{"compound": "cubic BaO3Ti", "space_group": "Pm-3m", "method": "r2SCANh", "bulk modulus [GPa]": 188, "experimental value": "bulk modulus 200 GPa (cubic perovskite)"}
{"compound": "NaP2S6Yb", "space_group": "P-1", "method": "r2SCAN+rVV10", "cohesive energy [eV per atom]": 3.88}
{"compound": "perovskite NaO3Os", "method": "r2SCAN+D4", "remark": "in its own antiferromagnetic order", "net magnetic moment [μB/atom]": 0.00}
{"compound": "zero-dimensional perovskite Cs4PbBr6", "space_group": "R-3c", "method": "BLYP", "lattice constant a [Å]": 14.495, "lattice constant c [Å]": 17.940, "experimental value": "a = 13.695, c = 17.303 Å (single crystal, single-crystal X-ray diffraction)"}
{"compound": "Cr3Si-type Mo3Si", "method": "PBE0", "elastic constant C33 [GPa]": 534, "elastic constant C44 [GPa]": 132, "elastic constant C66 [GPa]": 132, "experimental value": "C44 130 GPa (single crystal, nanoindentation)"}
{"compound": "ThSi2-type BaGe2", "method": "HSE06+D3", "computed band gap [eV]": 0.00, "experimental value": "BaGe2 (orthorhombic, Pnma): band gap 1.0 eV"}
{"compound": "FeGdO3", "space_group": "Pnma", "method": "r2SCAN", "formation energy [eV/atom]": -2.76, "experimental value": "formation enthalpy -1370 kJ/mol (compiled experimental thermochemistry)"}
{"compound": "NaCl-type TeTm", "system": "4f electrons in the valence", "method": "PBEsol+U", "bulk modulus [GPa]": 41, "experimental value": "bulk modulus 38 GPa (single crystal, 300 K, from (c11+2c12)/3)"}
{"compound": "BiCdClO2", "space_group": "P21/m", "method": "PBE", "lattice constant a [Å]": 6.446, "lattice constant b [Å]": 4.261, "lattice constant c [Å]": 7.642, "cell angle β [degrees]": 94.34, "experimental value": "a = 7.588, b = 4.14, c = 6.059 Å (293 K, powder X-ray diffraction, on the paper's own axes)"}
{"compound": "BaAl4Se7", "space_group": "Pc", "method": "PBE", "lattice constant a [Å]": 7.739, "lattice constant b [Å]": 6.632, "lattice constant c [Å]": 15.001, "cell angle β [degrees]": 120.91}
{"compound": "FO5PbSeV", "space_group": "Pbca", "method": "MS2", "formation energy [eV/atom]": -1.72}
{"compound": "YPtSb", "space_group": "F-43m", "method": "r2SCAN+D3", "formation energy [eV/atom]": -1.36}
{"compound": "Li3Al2", "space_group": "R-3m", "method": "PET-OMat (a learned potential that was trained on PBE), at its own relaxed structure and not DFT's", "formation energy [eV/atom]": -0.19}
{"compound": "spinel Mn2O4Zn", "method": "B3LYP", "remark": "without LO-TO splitting", "highest zone-center phonon frequency [cm-1]": 679, "experimental value": "highest zone-centre phonon 679 cm⁻¹ (tetragonal spinel, ceramic, 300 K, micro-Raman scattering)"}
{"compound": "rock salt IRb", "system": "on the r2SCAN+rVV10 structure", "method": "G0W0@HSE06", "computed band gap [eV]": 6.63, "experimental value": "band gap 6.3 eV (rock salt, mostly low-temperature values)"}
{"compound": "KNb3O8", "space_group": "Cmcm", "method": "LAK", "computed band gap [eV]": 3.18, "experimental value": "optical gap 3.06 eV (solid-state synthesis, photocatalyst powder)"}
{"compound": "BiIO4", "space_group": "Pca21", "method": "r2SCAN+rVV10", "computed least direct gap [eV]": 3.02}
{"compound": "wolframite-type MnO4W", "method": "PBE0", "highest phonon at Γ with LO-TO splitting [cm⁻¹]": 915}
{"compound": "In", "space_group": "I4/mmm", "method": "HSE06+D3", "volume [Å³/atom]": 24.8, "experimental value": "volume 26.14 Å³/atom (diffraction)"}
{"compound": "Cu12S13Sb4", "space_group": "I-43m", "method": "PBE0", "net magnetic moment [μB/atom]": 0.07}
{"compound": "Zn3As2", "space_group": "P42/nmc", "method": "LAK", "lattice constant a [Å]": 8.471, "lattice constant c [Å]": 11.937, "experimental value": "a = 8.32, c = 11.76 Å (Zn3P2 type)"}
{"compound": "rock salt BaS", "space_group": "Fm-3m", "system": "on the r2SCAN+rVV10 structure", "method": "LAK", "computed least direct gap [eV]": 2.82, "experimental value": "smallest direct gap 3.94 eV (NaCl type, single crystal, 2 K, direct gap at X point)"}
{"compound": "B6LaNi12", "space_group": "Cmc21", "method": "RPBE", "volume [Å³/atom]": 10.7, "experimental value": "volume 10.37 Å³/atom (diffraction)"}
{"compound": "chalcopyrite CuSe2Tl", "method": "PBE0", "volume [Å³/atom]": 25.7, "experimental value": "volume 24.81 Å³/atom (diffraction)"}